DFT results

| compound | symmetry | case | theory | remark | result | lab value |
|---|---|---|---|---|---|---|
| NiAs-type CrSb | - | (112̄0)-oriented surface, 8.0 Å thick film | DFT-PBE | - | surface energy 1.00 J/m2 | - |
| HfTiO₄ | P2₁2₁2 | (010)-oriented surface, 7.6 Å thick film | DFT-PBE | doubtful: it includes the strain energy of another functional's geometry | surface energy 1.22 J/m2 | - |
| Ba₂PbHfO₆ | P4/mmm | substitutional F impurity at the O site (next to 1 Hf and 1 Pb), 1 out of 24 | DFT-PBE | - | substitution energy -1.28 eV | - |
| TiN | - | (110)-oriented surface, 6.0 Å thick film | MEAM (force field) | - | surface energy 3.22 J/m2 | - |
| TiGe₃N₄O₂ | P1 | - | DFT-PBEsol | - | density 3.982 g/cm³; mean distance to the nearest neighbour 1.809 Å; lattice constant a 5.228 Å; lattice constant b 5.628 Å; lattice constant c 5.635 Å; mean distance from Ti to its 4 nearest neighbours 1.878 Å | - |
| HfSSe | P3m1 | - | optB88-vdW | - | calculated widest gap near the Fermi level 0.632 eV; calculated gap between filled and empty levels 0.632 eV | - |
| SnGe₂Se₂Te | P3m1 | (112̄0)-oriented surface, 6.2 Å thick film | PET-OMAD-S (machine-learned potential) | - | surface energy 0.48 J/m2 | - |
| BN | Cmc21 | neutral N vacancy, under +1% of biaxial strain in the (11-20) plane, 32-atom cell | DFT (LDA) | - | net spin moment of the cell 1 μB; largest spin moment on one atom 0.172 μB | - |
| TiSiC₂ | P3m1 | neutral missing Ti atom (site 1 of 3), relative to the pure elements, supercell of 36 atoms | DFT-PBE | doubtful: it includes the strain energy of another functional's geometry | formation energy 7.76 eV | - |
| CsCl | Pm3̄m | - | DFT-r2SCAN | - | volume 35.5 Å³/atom | volume 35.04 Å³/atom (diffraction) |
| Cd2Bi2O4BrCl | Pm | - | r²SCAN+D3(BJ)-ATM | - | formation energy -1.38 eV/atom | - |
| PdNiGe2 | Pmm2 | (110) surface, 4.8 Å film | DFT-PBE | - | surface energy 0.63 J/m2 | - |
| Zn2NCl | Pna21 | - | DFT-HSE06 | - | calculated band gap 3.51 eV | band gap 3.21 eV |
| Mg₂Bi | Amm2 | (010)-oriented surface, 5.3 Å thick film | DFT-PBEsol | - | density of states within about 0.2 eV of the Fermi level 0.421 states/eV per atom | - |
| IrCoSi₂ | P2₁ | - | PET-OMat-S (machine-learned potential) | - | shear modulus (Hill average) 80.13 GPa; Young's modulus (Hill average) 215.7 GPa; Poisson's ratio (Hill average) 0.346; longitudinal speed of sound in a polycrystal 5.734 km/s; transverse speed of sound in a polycrystal 2.781 km/s; elastic Debye temperature 402.9 K | - |
| PdNiSi₂ | P2₁ | (100)-oriented surface, 9.0 Å thick film | DFT-PBE | - | density of states within about 0.2 eV of the Fermi level 0.341 states/eV per atom | - |